First-principles data

Ca4CmO(BO3)3 (space group Cm, No. 8); r2SCAN; atomic volume 13 Å³/atom
YRu2IrC (space group P4/mmm); r2SCAN; atomic volume 14 Å³/atom
CaMgZnF6 (space group P-31c, No. 163); r2SCAN; atomic volume 13 Å³/atom
Ti2MnCo (space group Fm-3m, No. 225); r2SCAN; atomic volume 13 Å³/atom
RbCr2RhO8 (space group C2/m); r2SCAN; atomic volume 16 Å³/atom
Ni3GaB (space group P63/mmc, No. 194); r2SCAN; atomic volume 10 Å³/atom
K2S2O8 (space group P-1, No. 2); r2SCAN; atomic volume 15 Å³/atom [experiment: volume = 14.60 Å³/atom (diffraction)]
TiTaMnFe (space group P4mm, No. 99); r2SCAN; atomic volume 14 Å³/atom